DFT results

Formula & Symmetry & System & measured & Theory & Remark & Result \\
\hline
LaYSc2O6 & #155 & - & - & PBE & - & calculated bandgap 4.0 eV \\
B2 lithium chloride & - & - & LiCl (rock-salt, Fm-3m): density 2.07 g/cm³ & r²SCAN+D3(BJ) & - & crystal density 2.096 g/cm³; mean NN distance 2.794 Å; lattice parameter a 3.226 Å; smallest separation between any lithium atom and another atom 2.794 Å \\
Zr2VRu3Si3 & #38 & biaxially strained by +2% in the (001) plane, cell otherwise fixed & - & PBEsol & - & mean NN distance 2.536 Å; shortest V–neighbor distance in the first coordination shell 2.606 Å; longest V–X distance (X = first-shell neighbor) 3.056 Å \\
Ba3HfTi2O9 & Pmm2 & +1.6% uniaxial strain along [010] & - & SevenNet-0 (machine-learned potential) & - & strain energy Es 2.262 meV per atom; σ (uniaxial, tension positive) 3.201 GPa \\
CuBiTe2 & #160 & at 4 gigapascals & - & r2SCAN & - & calculated bandgap 0.0 eV \\
Ta2NbAl9 & #69 & - & - & PBEsol & doubtful: it includes the strain energy of another functional's geometry & enthalpy of formation -0.4 eV per atom \\
SnGe2Si3N8 & C2/m & +3.6% uniaxial strain along [100] & - & PBEsol & - & strain energy Es 16.65 meV per atom; σ (uniaxial, tension positive) 14.98 GPa \\
Ta2NbW2C5 & #166 & at 7.5 gigapascals & - & PBEsol & - & atomic volume 10 Å³ per atom \\
Pd2SeTe & #187 & - & - & PET-OMAD-S (machine-learned potential) & - & enthalpy of formation -0.3 eV per atom \\
BaSrZr2O6 & Pmm2 & -1.5% uniaxial strain along [010] & - & MACE-MPA-0 (machine-learned potential) & - & atomic volume 15 Å³ per atom \\
Zr3P2S3 & P-62m & - & - & PW91 & - & near-Fermi-level density of states (DOS, window half-width ≈ 0.2 eV) 0.201 states/eV per atom \\
SiC & Amm2 & +3% biaxial strain in the (001) plane & unstrained SiC (cubic, F-43m): smallest direct gap 6.0 eV (300 K) & GLLB-SC & - & calculated direct gap Eg,dir 0.745 eV \\
SnSi2O6 & C2 & - & - & rigid-ion Morse (force field) & - & atomic volume 15 Å³ per atom \\
In5GaN6 & #25 & biaxially strained by +4.5% in the (001) plane, cell otherwise fixed & - & MACE-MPA-0 (machine-learned potential) & - & strain energy Es 45.16 meV per atom; average in-plane stress (tensile positive) 9.547 GPa \\
AlN & F-43m & +0.75% uniaxial strain along [111] & unstrained AlN (zincblende, F-43m): band gap 5.34 eV & B3PW91 & - & calculated bandgap 4.9 eV \\
Ge2SSe & #166 & - & Ge2SSe (alloy, Pnma): band gap 1.38 eV (polarised absorption and photoreflectance) & HSE06 & doubtful: the step to a band edge, which was taken from another method's bands, may not hold here & calculated bandgap 0.0 eV \\